Formula, Space group, Case, Theory, Remark, Result, expt.
Bi4S3Se3, Pm, "sheet, 2 layers", rVV10, -, mean nearest-neighbour (NN) spacing 2.767 Å; thickness excluding van der Waals radii 22.96 Å; mean interlayer d-spacing 11.81 Å, -
antiferrodistortive TiSrO3, -, "vanadium atom occupying a Ti lattice site, substitution level 1/8", DFT (PBEsol), "doubtful: the moment doesn't fit the electron count, so bands are partly filled on this k-mesh", calculated largest E_g near the Fermi energy 1.456 eV; calculated energy gap between occupied and unoccupied states 0.000 eV, "undoped TiSrO3 (perovskite, I4/mcm): band gap = 3.26 eV (single crystal, 3 K, optical absorption)"
low quartz (SiO2), -, "(0001) surface plane, d_slab = 5.5 Å", MACE-MPA-0 (machine-learned potential), -, specific surface energy 2.20 J/m^2, "SiO2 (quartz, P3121): mean surface energy = 0.78 J/m² (powder)"
Bi4InSbTe9, Cm, "sheet, 1 layer", vdW-DF-cx, doubtful: it includes the strain energy of another functional's geometry, formation energy per atom -0.14 eV/atom, -
Zn2SeS, Pmn21, -, DFT (PBEsol), -, cell length a 3.875 Å; unit-cell parameter b 6.721 Å; cell length c 6.361 Å; volumetric mass density 4.847 g/cm3; mean nearest-neighbour (NN) spacing 2.347 Å; minimum interatomic distance 2.317 Å, -
delafossite CoPtO2(11-20), -, d_slab = 4.2 Å, PBE+U, -, mean density of states in a window of roughly ±0.2 eV centred on E_F 0.542 states/eV per atom, -
SnSi7C8, Pm, "neutral H in an interstitial position, 32 atoms per supercell, pure elements as reference", DFT (PBEsol), doubtful: it includes the strain energy of another functional's geometry, formation energy 2.35 eV, -
SnO2, P3221, "(0001) surface, 12.8 Å film", HSE06@PBE, -, E_vac − E_VBM 8.79 eV, SnO2 (P42/mnm): ionisation energy = 8.6 eV